Computed values

With rev-vdW-DF2, we obtain for Ge3Bi2Se2Te4 (R3m) a DOS near EF (about ±0.4 eV) of 0.245 states/eV per atom. With HSE06, we obtain for Mn2IrO4 (Imma) (Imma-type order, 46% pairs of dissimilar atoms) (remark: not the ground state; doubtful: it includes the strain energy of another functional's geometry) an energy relative to the ordered Cmmm structure of 24.29 meV atom⁻¹. Calculations on CaMg2Hf9O3 (P-3m1) with MACE-MPA-0 (machine-learned potential) yield a lowest zone-centre optic mode frequency (negative when imaginary) of 61.06 cm⁻¹. With HSE06, we obtain for In (I4/mmm) (+1% uniaxial strain along [001]) a DOS near EF (about ±0.2 eV) of 0.363 states/eV per atom and an average electron speed at the Fermi level of 18.07 10⁵ m/s. Calculations on Ba2LuBiO6 (C2/m) with MACE-MPA-0 (machine-learned potential) yield a V/N of 15.9 Å3/atom. Calculations on BaSrCa2P2O (I4mm) with PBEsol yield a lowest zone-centre optic mode frequency (negative when imaginary) of 80.62 cm⁻¹. Calculations on Pd4Ag2ZnGa (P4/mmm) with rMS-RPBEl yield a V/N of 15.0 Å3/atom. Calculations on BaCu2GeS4 (I-42m) with RS-DDH yield a median ħω of optical transitions of 6.769 eV. Calculations on TaNbMo2 (Pmmm) (-2% biaxial strain in the (010) plane) with PBEsol yield a lowest zone-centre optic mode frequency (negative when imaginary) of 167.8 cm⁻¹. Calculations on lanthanum fluoride selenide (LaSeF) (P63/mmc) with HSE06@PBE yield a theoretical minimum vertical band gap of 2.809 eV. Experiment gives it a band gap of 2.81 eV (powder, diffuse reflectance). Calculations on Hf2Pt3Ru3 (Pmmm) with MACE-MPA-0 (machine-learned potential) yield a bulk modulus B of 232 GPa. With SevenNet-l3i5 (machine-learned potential), we obtain for InGa6Sb3As4 (R3m) a C44 of 19.28 GPa, a Poisson's ratio νH in the Hill approximation of 0.297, a Vickers hardness HV from an empirical formula of 3.228 GPa, a polycrystalline longitudinal elastic wave velocity vl of 3.751 km/s, an aggregate shear-wave velocity VS of 2.016 km/s and a θD^el of 223.3 K.